C5H9O2N (P21/c): calculated and measured properties

Volume: calculated: r2SCAN+rVV10 7.61 Å³/atom | experiment: 7.98 Å³/atom (120 K, diffraction)